When pyrite-type magnesium dioxide (+0.5% (110) biaxial strain) is calculated with LDA, the average volume per atom is 9.1 A^3/atom.
We ran EAM (force field) on Al₅Cu₃Pt₂ (P4/mmm) (-1.5% (001) biaxial strain) (remark: doubtful: it relaxed to a cell whose proportions differ from the given one's by over 8%) and found that its average volume per atom is 14.8 A^3/atom.
When C₂SiTa (P4̄m2) is calculated with r²SCAN, the average volume per atom is 12.4 A^3/atom.
We ran PET-OMat-S (machine-learned potential) on AgCuIn₂Se₄ (Fmm2) and found that its average volume per atom is 27.1 A^3/atom.
We ran LDA on InN₃Sc₂ (Immm) and found that its average volume per atom is 11.4 A^3/atom.
When Ge7Si (P3m1) is calculated with revTPSS, the average volume per atom is 22.7 A^3/atom.
We ran PBEsol on S₃Se₂Zn₅ (R3m) and found that its average volume per atom is 20.5 A^3/atom.
We ran PET-OMAD-S+D3(BJ) (machine-learned potential) on Al₃N₆Sc₂Y (Amm2) and found that its average volume per atom is 10.3 A^3/atom.
When MoS₄Zr (P6̄m2) is calculated with GFN1-xTB (tight binding) (remark: doubtful: it relaxed to a cell whose proportions differ from the given one's by over 8%), the average volume per atom is 19.5 A^3/atom.
We ran LDA on O₆Sr₂TiZr (P4/mmm) (P = 5 GPa) and found that its average volume per atom is 12.3 A^3/atom.
We ran revPBE+D3 on CdO₂Zn (P3m1) (+0.75% (101̄0) biaxial strain) and found that its average volume per atom is 14.8 A^3/atom.
We ran PBEsol on Be₁₂V (I4/mmm) and found that its average volume per atom is 8.3 A^3/atom.
We ran PET-OMat-S (machine-learned potential) on Ag₃Ca₂Ga₃ (Pm) and found that its average volume per atom is 21.5 A^3/atom.
When HfTe2 (P-3m1) (+1.2% biaxial strain in the (0001) plane) is calculated with PBE+D3(BJ), the average volume per atom is 29.1 A^3/atom.
When HfSe₂Te₂W (P6̄m2) (uniaxially strained by -1% along [112̄0]) is calculated with r2SCAN+D3(BJ), the average volume per atom is 24.7 A^3/atom.
When CdMgTe₂ (P3m1) is calculated with r2SCAN+D3(BJ), the average volume per atom is 33.8 A^3/atom.
We ran PBEsol on CaCd₄Sb₄Ti (P2/m) and found that its average volume per atom is 25.9 A^3/atom.
Experiment gives NiAs2 (Pnnm) a volume of 16.29 Å³/atom (diffraction). When nickel diarsenide (Fm3̄m) is calculated with MACE-MPA-0 (machine-learned potential), the average volume per atom is 17.1 A^3/atom.
We ran LDA on Pt2InAs (Pmn21) and found that its average volume per atom is 17.5 A^3/atom.
When AlGa₃O₆ (Cm) (-0.8% (100) biaxial strain) is calculated with PBE, the average volume per atom is 10.6 A^3/atom.
In the lab, BiPd (P63/mmc) shows a volume of 22.04 Å³/atom (diffraction). We ran PBE on BiPd (P6₃/mmc) and found that its average volume per atom is 23.3 A^3/atom.
When AlAs₆Ga₅ (P3m1) is calculated with PBE, the average volume per atom is 23.9 A^3/atom.
When Ga₄MnO₈Sr (Imm2) is calculated with PBE+U, the average volume per atom is 13.4 A^3/atom.
We ran PBE on Al₃La₂O₉Y (P4/mmm) (-0.75% (001) biaxial strain) and found that its average volume per atom is 10.7 A^3/atom.